Simulation summary

trigonal Hg2MgS3 (P3m1)
functional: DFT-r2SCAN
shear modulus (Hill average): 15.99 GPa
Young's modulus (Hill average): 43.94 GPa
elastic constant C11: 85.34 GPa
elastic constant C12: 47.62 GPa
elastic constant C13: 41.64 GPa

tetragonal AlGaTi6C2 (P4/mmm)
functional: PET-OMat-S (machine-learned potential)
shear modulus (Hill average): 91.88 GPa
Young's modulus (Hill average): 228.8 GPa
elastic constant C11: 297.8 GPa
elastic constant C12: 76.65 GPa
elastic constant C13: 74.79 GPa
elastic constant C33: 298.8 GPa

trigonal AlGa3In2Sb6 (P3m1)
functional: SevenNet-0 (machine-learned potential)
shear modulus (Hill average): 13.57 GPa
Young's modulus (Hill average): 36.54 GPa
elastic constant C11: 56.49 GPa
elastic constant C12: 31.61 GPa
elastic constant C13: 28.90 GPa
elastic constant C33: 65.14 GPa

tetragonal Cd2VGe (P4/mmm)
functional: SevenNet-l3i5 (machine-learned potential)
shear modulus (Hill average): 10.01 GPa
Young's modulus (Hill average): 28.59 GPa
elastic constant C11: 87.92 GPa
elastic constant C12: 65.25 GPa
elastic constant C13: 54.66 GPa
elastic constant C33: 80.82 GPa

orthorhombic calcium sulphate (CaSO4) (Pmn21)
functional: SevenNet-l3i5 (machine-learned potential)
shear modulus (Hill average): 22.57 GPa
Young's modulus (Hill average): 56.19 GPa
expt.: CaSO4 (anhydrite, Cmcm): shear modulus 29.1 GPa, Young's modulus 79 GPa

monoclinic ReTiSnTe6 (Cm)
functional: PET-OMat-S (machine-learned potential)
shear modulus (Hill average): 12.12 GPa
Young's modulus (Hill average): 30.21 GPa
Poisson's ratio (Hill average): 0.246
longitudinal speed of sound in a polycrystal: 2.366 km/s
transverse speed of sound in a polycrystal: 1.373 km/s
elastic Debye temperature: 142.7 K

trigonal Te (P3121)
functional: DFT (LDA)
remark: doubtful
shear modulus (Hill average): 27.45 GPa
Young's modulus (Hill average): 68.39 GPa
elastic constant C11: 68.91 GPa
elastic constant C12: 16.84 GPa
elastic constant C13: 39.64 GPa
elastic constant C33: 92.12 GPa
expt.: shear modulus 16.7 GPa (polycrystal, 298 K), Young's modulus 41 GPa, C11 33 GPa (single crystal), C12 9 GPa (single crystal, 293 K, ultrasonic), C13 26 GPa, C33 72.2 GPa (trigonal, adiabatic)

Na3AsS4 (I-43m), on the lattice of Na3PS4
functional: DFT-PBEsol
shear modulus (Hill average): 7.30 GPa
Young's modulus (Hill average): 20.24 GPa
elastic constant C11: 54.23 GPa
elastic constant C12: 17.38 GPa
elastic constant C44: 3.48 GPa